DFT results

Pd2Ge (space group P6_3/mmc, #194) by GGA-PBE => mean atomic volume 15.3 Å³ per atom
Ru2NiAl3 (space group P-3m1, #164) by SevenNet-l3i5 (machine-learned potential) => mean atomic volume 13.1 Å³ per atom
BaCdAs2O7 (space group P-1), +1.5% biaxial strain in the (001) plane by GGA-PBEsol => mean atomic volume 14.8 Å³ per atom
KIn2CSb (space group P4mm, #99) by GGA-PBEsol => mean atomic volume 27.3 Å³ per atom
TiO2 (titania) (space group P4_2/nmc, #137) by SevenNet-0 (machine-learned potential) => mean atomic volume 10.1 Å³ per atom; vs expt.: TiO2 (P42/mnm): volume = 10.40 Å³/atom (diffraction)
BaPbZr2O6 (space group Cm, #8) by r²SCAN => mean atomic volume 14.8 Å³ per atom
WZrS4 (space group C2/m), at 3 GPa by PBE+D3(BJ) => mean atomic volume 18.2 Å³ per atom
Li2Pd3TeO8 (space group R-3m, #166) by r2SCAN+rVV10 => mean atomic volume 11.8 Å³ per atom
ordered Si0.5Sn0.5 (space group R3m, #160) by GGA-PBE => mean atomic volume 27.9 Å³ per atom
CoAu2Cu (space group C2/m, #12) by GGA-PBEsol => mean atomic volume 14.3 Å³ per atom
In2GaYN4 (space group Pm), at 6 GPa by MACE-MPA-0 (machine-learned potential) => mean atomic volume 14.7 Å³ per atom
Nb2W2Se5Te3 (space group P3m1, #156), (0001)-plane biaxial strain: +1% by rev-vdW-DF2 => mean atomic volume 23.4 Å³ per atom
AlTaO4 (aluminium tantalate) (space group C2/c, #15), (001)-plane biaxial strain: +2.25% by GGA-PBEsol => mean atomic volume 9.6 Å³ per atom; vs expt.: unstrained AlTaO4 (C2/m): volume = 11.73 Å³/atom (diffraction)
ordered Ba0.5Sr0.5Ni3 (space group P3m1, #156) by GGA-PBE => mean atomic volume 17.8 Å³ per atom
Co2TiAl4 (space group Cm), -1.5% uniaxial strain along [001] by GGA-PBEsol => mean atomic volume 13.2 Å³ per atom
In2NP (space group P3m1), +0.8% biaxial strain in the (10-10) plane by GGA-PBEsol => mean atomic volume 20.3 Å³ per atom
Na4SnO3 (space group Cc, #9), (100)-plane biaxial strain: -0.8% by GGA-PBEsol => mean atomic volume 16.5 Å³ per atom
LuAlGeO5 (space group Amm2), at 6 GPa by GGA-PBEsol => mean atomic volume 11.5 Å³ per atom
CaB2CrO6 (space group R-3, #148) by PBE+U => mean atomic volume 10.5 Å³ per atom
Cd3S2Se (space group P3m1, #156) by PBE+D3(BJ) => mean atomic volume 26.1 Å³ per atom
Cs2AuAsI6 (space group P4/mmm, #123) by r²SCAN => mean atomic volume 40.5 Å³ per atom
Zr3Fe3B (space group Fd-3m) by GGA-PBE => mean atomic volume 15.9 Å³ per atom
ZrTaSi2 (space group Pmc21) by PET-OMAD-S (machine-learned potential) => mean atomic volume 16.0 Å³ per atom
L12 Pd3Fe (space group Pm-3m, #221) by r²SCAN => mean atomic volume 14.4 Å³ per atom
Ba2Cd2BiAsF2 (space group P4mm, #99), (001)-plane biaxial strain: +0.5% by GGA-PBE => mean atomic volume 25.9 Å³ per atom
CdZnS2 (space group P3m1), P3m1 order with 38% unlike pairs by r²SCAN => mean atomic volume 22.4 Å³ per atom
NiFe (space group Pm-3m) by GGA-PBEsol => mean atomic volume 11.2 Å³ per atom; vs expt.: NiFe (P4/mmm): volume = 11.49 Å³/atom (diffraction)
BeIBr (space group Ima2, #46) by PBE+D3(BJ) => mean atomic volume 30.4 Å³ per atom
ordered Hf1.5Zr0.5N (space group Amm2, #38) by TPSS => mean atomic volume 15.5 Å³ per atom
ZrPdS4 (space group P2/m, #10) by rev-vdW-DF2 => mean atomic volume 20.1 Å³ per atom
LaY4P5 (space group R-3m, #166) by r²SCAN => mean atomic volume 23.9 Å³ per atom
Ge3SiC2 (space group P3m1) by GFN1-xTB (tight binding) => mean atomic volume 17.4 Å³ per atom